Computed values

At the DFT (LDA) level, the Vac_Si⁰ defect (site 3 of 4) in ordered Sn₀.₂Si₀.₈C (space group Cm) (30-atom cell, chemical potentials of the pure elements) (remark: doubtful: it includes the strain energy of another functional's geometry) shows a defect formation enthalpy ΔH_f of 8.12 eV. At the DFT-PBEsol level, ordered Si₀.₅Ge₂.₅N₄ (space group Pm) shows a unit-cell edge length a of 8.008 Å, a length of lattice vector b of 3.067 Å and a c-axis length of 8.023 Å. According to HSEsol, a sheet of BiSbSe3 (space group R3m) (2 layers) has a computed E_gap of 0.64 eV. According to DFT-PBE, ordered Cs₀.₅K₀.₅F (space group P4/mmm) has an average volume per atom of 24.8 Å³ per atom. At the PBE+D3(BJ) level, a nanosheet of CuSn₃O₄ (space group Pmm2) (thickness of 2 layers) (remark: doubtful) shows a WF of 4.58 eV. According to DFT-r2SCAN, MgAl (space group R3̄m) has an average volume per atom of 19.0 Å³ per atom. According to DFT-PBEsol, NaLiTaNbS₆ (space group R3) (remark: doubtful) has a hole effective mass (harmonic mean over directions) of 0.750 m_0. According to DFT-PBEsol, Sr₂Ba₂IrRhO₈ (space group Amm2) has an average DOS within approximately ±0.4 eV of the Fermi level of 0.462 states/eV per atom, a spin polarization near the Fermi level of -15.94 % and a maximum local spin moment of 0.521 Bohr magnetons. According to DFT-PBEsol, the (110) surface of TaC (space group F-43m) (11.9 Å film) has a WF of 4.16 eV. Measurements on TaC (Fm-3m) find a work function of 3.8 eV. According to DFT-PBEsol, HfTi₂N₃ (space group I4/mmm) has an elastic stiffness constant C33 of 592.7 GPa, an elastic stiffness constant C44 of 146.8 GPa, a Poisson's ratio (Hill) of 0.231, a longitudinal acoustic velocity (polycrystalline average) of 7.867 km s⁻¹, a shear sound speed (polycrystalline) of 4.651 km s⁻¹ and a Debye temperature from elastic wave velocities of 709.2 K. At the vdW-DF2 level, a sheet of Ni3Cl5Br (space group Cm) (2 layers) shows a maximum local spin moment of 1.444 Bohr magnetons. According to DFT-PBEsol, MnP-type palladium monosilicide(100) (space group Pnma) (11.1 Å thick film) has a computed E_gap of 0.00 eV. As measured, bulk PdSi (B31, Pnma) has a band gap of 0 eV (a metal, no gap). According to HSE06@PBE, vacancy-ordered double perovskite cesium hexachlorostannate(111) (18.6 Å thick film) has an E_vac − E_VBM of 7.88 eV. At the DFT-PBEsol level, HfZr₂CN₂(101̄0) (space group P3̄m1) (8.4 Å thick film) shows an average DOS within approximately ±0.2 eV of the Fermi level of 0.345 states/eV per atom. At the rev-vdW-DF2 level, a slab cut parallel to the (112̄0) plane of AlBN₂ (thickness ≈ 7 Å, P substituted for the outermost N) shows an E_vac − E_VBM of 5.51 eV. According to DFT-PBEsol, β-germanium nitride(0001) (6.2 Å thick film) has an E_vac − E_VBM of 6.27 eV. At the DFT-PBE level, α-Sr₂VO₄(001) (6.4 Å thick film) shows a WF of 1.84 eV. According to DFT-PBEsol, B2 TiCo(110) (space group Pm3̄m) (10.5 Å thick film) has a WF of 4.18 eV. According to DFT-r2SCAN, the (101̄1) facet of lonsdaleite (carbon) (space group P6₃/mmc) (H-passivated thin film, t = 8.7 Å) has a computed minimum direct energy gap of 2.881 eV. As measured, bulk C (Fd-3m) has a smallest direct gap of 7.3 eV (ultraviolet reflectance with Kramers-Kronig analysis). At the DFT (LDA) level, B20 nickel monosilicide(001) (space group P2₁3) (8.9 Å thick film) (remark: doubtful: it includes the strain energy of another functional's geometry) shows a surface energy γ of 1.38 J/m2. At the WC level, the Sb_Mo defect in NbMoCN (space group P3m1) (11.1% Sb substitution) shows an average DOS within approximately ±0.4 eV of the Fermi level of 0.398 states/eV per atom. According to r2SCAN+D4, a neutral Se-on-Te antisite (next to 1 Se and 1 Te) in TeSe (space group P2) (24-atom cell) has a computed maximum gap around the Fermi energy of 0.318 eV and a computed E_gap (HOMO-LUMO) of 0.318 eV. When undoped Se0.5Te0.5 (alloy, P3121) is measured, the optical gap is 0.75 eV (approximate, nominal composition, optical absorption). According to DFT (LDA), YSc₃In₂P₂N₄ (space group C2/m) (remark: doubtful: it includes the strain energy of another functional's geometry) has an enthalpy of mixing ΔH_mix from the C2/m end members YSc₃In₂N₆ and YSc₃In₂P₆ of 197.3 meV atom⁻¹. According to DFT (LDA), the (11-20) surface of Ti2CN (space group R-3m) (7.5 Å film) has a WF of 3.95 eV.